Benchmark for C4H2ON3ClF6 (P-1)

### Volume
| source | value | notes |
|---|---|---|
| expt. | 13.20 Å³/atom | 296 K, diffraction |
| r²SCAN+D4 | 12.22 Å³/atom | calculated |
| r²SCAN+rVV10 | 11.79 Å³/atom | calculated |